Calculated properties

Formula & Symmetry & Case & measured & Method & Result \\
\hline
In4Ga2Se5S & P3m1 & -1.2% uniaxial strain along [1-100] & - & TASK & calculated minimum direct energy gap 1.747 eV \\
C$_{2}$Cl$_{4}$N$_{3}$P & Cmcm, #63 & - & - & HSE06+D3(BJ) & calculated minimum direct energy gap 4.865 eV \\
CuAgB$_{2}$Se$_{4}$ & I-4, #82 & +1.5% biaxial strain parallel to (001), zero out-of-plane strain & - & HSE06 & calculated minimum direct energy gap 2.700 eV; E$_{strain}$ 4.674 meV/atom; mean in-plane stress (negative in compression) 2.698 GPa \\
scheelite-type LuVO$_{4}$ & I4$_{1}$/a, #88 & - & LuVO4 (I41/amd): band gap 3.76 eV (optical absorption) & HSE06 & calculated minimum direct energy gap 4.136 eV; median optical excitation energy 8.371 eV \\
C7H4BrNS & P21, monoclinic & - & - & r²SCAN0 & calculated minimum direct energy gap 4.309 eV \\
ordered Sn$_{0.5}$Ge$_{0.5}$S$_{0.5}$Te$_{0.5}$ & Pm, #6 & +1.5% [010] uniaxial strain & - & r²SCAN0 & calculated minimum direct energy gap 1.679 eV \\
Cs$_{2}$TeBr$_{6}$ & Fm-3m, #225 & with the lattice vectors of Cs$_{2}$TeI$_{6}$ & - & HSE06 & calculated minimum direct energy gap 3.246 eV; single-crystal elastic constant C11 4.59 GPa; single-crystal elastic constant C12 0.08 GPa; single-crystal elastic constant C44 -0.56 GPa \\
Bi1 Ca1 Na1 O6 Ti1 & F-43m, cubic & - & - & DD-r²SCANH & calculated minimum direct energy gap 3.252 eV \\